First-principles data

Task: estimate the DFT (r2SCAN) result for Nb2O2F3 in C2/c.
Answer: calculated VBM–CBM gap 0.31 eV

Q: What does r2SCANh give for Ag7Cd4ZnSi4S16 in P1?
A: The mass density is 4.42 g/cm³ and the ΔE vs. competing phases is 64 meV atom⁻¹.

Q: What does DFT (r2SCAN) give for Cu2Hg2SF6 in Fd-3m?
A: The mass density is 7.24 g/cm³, the ΔE vs. competing phases is 4 meV atom⁻¹, the cohesive energy (E_coh) is 3.02 eV atom⁻¹ and the DOS at the Fermi level is 0.29 per eV per atom.

Task: estimate the r2SCAN+rVV10 result for Sn5Se2I6 in C2/m.
Answer: formation energy from the elements -0.50 eV atom⁻¹

Task: estimate the DFT (r2SCAN) result for a Sc4NiGe8(101) slab in Pmm2 (spin-unpolarized).
Answer: surface formation energy 1.14 J/m²

Task: estimate the DFT (r2SCAN) result for Zr4PdSi in P4/mcc.
Answer: formation energy from the elements -0.63 eV atom⁻¹

Q: What does DFT (r2SCAN) give for LaNiGe2 in Cmcm?
A: The net spin moment is 0.00 Bohr magnetons per atom.

Q: What does DFT (r2SCAN) give for Hf3ZrC2 in R-3m?
A: The cell volume per atom is 16.6 Å³/atom.

Q: What does r2SCAN+rVV10 give for SrSn3O2F10 in C2/m?
A: The net spin moment is 0.00 Bohr magnetons per atom.

Task: estimate the r2SCAN+rVV10 result for an ordered In0.5GaAl0.5O3(010) slab in Cm.
Answer: semilocal ionization energy 7.72 eV and semilocal EA 4.78 eV

Task: estimate the DFT (r2SCAN) result for iron monosilicide in Pm-3m.
Answer: bulk elastic modulus 271 GPa
Measurements on it find a bulk modulus of 225 GPa (powder, experimental equation of state to 67 GPa).

Q: What does DFT (r2SCAN) give for a neutral uranium vacancy in UPt3 in Pm-3m (U-rich limit)?
A: The formation energy E_f is 3.33 eV.

Task: estimate the hybrid DFT (HSE06) result for ordered GeTe0.75S0.25 in P2/c.
Answer: calculated Eg (direct) 0.75 eV and calculated band gap in the presence of spin-orbit coupling 0.64 eV

Q: What does DFT (r2SCAN) give for MnPd8Te2 in C2/m?
A: The modulus of elasticity in shear is 31 GPa and the Young modulus is 86 GPa.

Q: What does DFT (r2SCAN) give for a Ga2SiSe(110) slab in Pna2_1?
A: The ionization energy is 4.78 eV.

Task: estimate the DFT (r2SCAN) result for NbVC2 in R-3m.
Answer: surface energy of the most stable facet and termination in the C-rich limit 1.42 J/m² and Φ (lowest-energy face, lowest-energy termination, C-rich limit) 3.94 eV

Q: What does DFT (r2SCAN) give for VCr2AlB4 in Pmmm (spin-unpolarized)?
A: The bulk elastic modulus is 261 GPa.

Task: estimate the DFT (r2SCAN) result for a Zr5Al3(101) slab in I4/mcm.
Answer: DFT-r2SCAN adsorption energy of atomic fluorine -2.962 eV

Task: estimate the DFT (r2SCAN) result for Pd3Se in Cmcm.
Answer: mass density 9.89 g/cm³, ΔE vs. competing phases 21 meV atom⁻¹ and DOS at the Fermi level 0.26 per eV per atom

Task: estimate the HSE06 with spin-orbit coupling where it matters, averaged at 300 K, over all directions result for PtSnSe in P2_13.
Answer: ⟨mh*⟩ (HSE06) 0.30 m_0

Task: estimate the DFT (r2SCAN) result for SrCaLaNbO6 in Pc.
Answer: formation energy from the elements -3.37 eV atom⁻¹

Q: What does r2SCAN+rVV10 give for a SrLa3Te4(010) slab in Cmmm?
A: The surface formation energy is 0.57 J/m².

Task: estimate the the study of a defect (r2SCAN+rVV10, against HSE06's band edges) result for Sb on Se's site in As2Te2Se in R-3m.
Answer: defect formation energy E_f (EF at midgap, most favorable chemical potentials) 1.06 eV

Q: What does DFT (r2SCAN) give for the dilute limit of Ta doping in W8Cr in I4/mmm?
A: The solution energy of Ta is -0.85 eV, the solution energy of Ta referenced to its chemical potential at saturation is -0.40 eV and the change in crystal volume on incorporating a single tantalum impurity is 5.8 Å³.